| compound | symmetry | functional | result | measured |
|---|---|---|---|---|
| TiLaO2S | P4/mmm, tetragonal | PBE | lattice constant a 4.002 Å; lattice constant c 4.791 Å; density 5.429 g/cm³; mean distance to the nearest neighbour 2.246 Å; shortest distance from La to its first shell of neighbours 2.830 Å; longest distance from La to its first shell of neighbours 3.121 Å | - |
| WS2 | P63/mmc | PBE0@PBE | theoretical band gap 2.0 eV | band gap 1.4 eV (layered van der Waals crystal, 300 K, ionic liquid-gated ambipolar transistor transfer curves) |